First-principles data

Task: estimate the r2SCAN result for hexagonal AcGePt (P6₃/mmc, no. 194).
Answer: V/N 24.8 Å^3/atom

Q: What does r²SCAN+rVV10 give for LuCuP2Se6 (P-31c)?
A: The V/N is 23.9 Å^3/atom.

Task: estimate the r2SCAN result for tetragonal B₂Ir₅Sc₂V (P4/mbm, no. 127).
Answer: net magnetization 0.00 Bohr magnetons per atom

Task: estimate the r²SCAN+U result for rhombohedral F₆MgMn (R-3, no. 148).
Answer: magnetization 0.37 T and energy change from FM to the most stable non-FM ordering 0.0 meV per magnetic atom

Task: estimate the r2SCAN result for rhombohedral BiCuF₆ (R-3m, no. 166).
Answer: D_calc 6.97 g/cc and cohesive energy of the solid 3.47 eV/atom

Q: What does r2SCAN give for monoclinic F₂GaHO (C2/c, no. 15)?
A: The V/N is 9.2 Å^3/atom.

Q: What does r²SCAN+rVV10 give for tetragonal Ag₂Cd₄PdRh (P4/mmm, no. 123)?
A: The D_calc is 10.46 g/cc, the decomposition energy ΔE_d (compound minus competing phases) is 18 meV per atom, the cohesive energy of the solid is 2.94 eV/atom and the DOS at E_F is 0.32 per eV per atom.

Task: estimate the r2SCAN result for tetragonal PbRb₂Sr₂Te (P4mm, no. 99).
Answer: net magnetization 0.00 Bohr magnetons per atom

Task: estimate the r2SCAN result for orthorhombic Au₄Ce₃Si₄ (Immm, no. 71) (remark: the magnetic order is undecided).
Answer: largest local moment 0.97 μB, magnetization 0.15 T, unsigned degree of spin polarisation at E_F 28 % and energy change from FM to the most stable non-FM ordering 1 meV per magnetic atom

Task: estimate the r²SCAN+rVV10 result for beta-PbO (Pbcm).
Answer: V/N 19.2 Å^3/atom
When it is measured, the volume is 19.08 Å³/atom (diffraction).

Task: estimate the HSE06+D3 result for tetragonal AgBiOS (P4/nmm, no. 129).
Answer: theoretical band gap E_g 1.40 eV
In the lab, it shows a band gap of 1.5 eV (tetragonal ZrSiCuAs type, powder, diffuse reflectance UV-Vis).

Task: estimate the r2SCAN result for cubic B₆Ni₂₀Np₃ (Fm-3m, no. 225).
Answer: V/N 10.7 Å^3/atom

Task: estimate the r²SCAN+rVV10 result for AuInO2 (P63/mmc).
Answer: V/N 14.6 Å^3/atom

Task: estimate the r2SCAN result for hexagonal Be₃N₃V (P-6m2, no. 187).
Answer: D_calc 3.95 g/cc, decomposition energy ΔE_d (compound minus competing phases) 41 meV per atom and cohesive energy of the solid 5.56 eV/atom

Task: estimate the r2SCAN result for Cs2AgReCl6 (Fm-3m).
Answer: largest local moment 1.28 μB, magnetization 0.00 T and energy change from FM to the most stable non-FM ordering -2 meV per magnetic atom

Task: estimate the r2SCAN result for trigonal AlCNSi (P3m1, no. 156).
Answer: formation energy from the elements -0.93 eV/atom

Q: What does HSE06 give for triclinic KLiO₇S₂ (P1, no. 1)?
A: The theoretical band gap E_g is 7.53 eV.

Q: What does r2SCAN give for CsKAlF5 (Pmmm)?
A: The net magnetization is 0.00 Bohr magnetons per atom.

Q: What does r²SCAN+rVV10 give for tetragonal FeGe₂Ru₄Ti (I4₁/amd, no. 141)?
A: The largest local moment is 3.26 μB, the magnetization is 0.45 T, the unsigned degree of spin polarisation at E_F is 74 % and the energy change from FM to the most stable non-FM ordering is 75 meV per magnetic atom.

Q: What does r2SCAN give for orthorhombic AgF₂Rb (Cmcm, no. 63)?
A: The D_calc is 5.08 g/cc, the decomposition energy ΔE_d (compound minus competing phases) is 22 meV per atom and the cohesive energy of the solid is 3.35 eV/atom.

Task: estimate the PBE result for rhombohedral B₂CCe (R-3m, no. 166).
Answer: modulus of rigidity 116.2 GPa and Young modulus 281 GPa

Task: estimate the r2SCAN result for NaMgPd3Tl (P-6m2).
Answer: V/N 20.4 Å^3/atom

Q: What does PBE give for hexagonal LuPt₂ (P6₃/mmc, no. 194)?
A: The D_calc is 16.96 g/cc, the cohesive energy of the solid is 6.11 eV/atom and the DOS at E_F is 0.35 per eV per atom.

Task: estimate the r²SCAN+U result for monoclinic Fe₄Li₄Ni₃O₁₁ (Cm, no. 8).
Answer: V/N 8.9 Å^3/atom

Task: estimate the PBE result for orthorhombic Pd₃Rb₂Se₄ (Fmmm, no. 69).
Answer: theoretical lowest direct bandgap 0.97 eV

Q: What does PBE give for needle-like HfSe₃Sr?
A: The theoretical lowest direct bandgap is 0.30 eV.

Task: estimate the PBE result for cubic B₂F₈LiNa (F-43m, no. 216).
Answer: net magnetization 0.00 Bohr magnetons per atom

Task: estimate the r2SCAN result for orthorhombic B₃FeMn₂Nb₃ (Cmcm, no. 63).
Answer: net magnetization 0.00 Bohr magnetons per atom

Task: estimate the r²SCAN+rVV10 result for tetragonal CdNa₂Se₄Sn (I-42m, no. 121).
Answer: net magnetization 0.00 Bohr magnetons per atom

Task: estimate the r2SCAN result for cubic Gd₆SbSn (Fm-3m, no. 225).
Answer: largest local moment 7.70 μB, magnetization 2.43 T, unsigned degree of spin polarisation at E_F 68 % and energy change from FM to the most stable non-FM ordering 59 meV per magnetic atom

Task: estimate the HSE06 result for zircon-type O₄PSc (I4₁/amd, no. 141).
Answer: formation energy from the elements -3.06 eV/atom

Q: What does r²SCAN+rVV10 give for orthorhombic BaC₂Ni (Amm2, no. 38)?
A: The net magnetization is 0.00 Bohr magnetons per atom.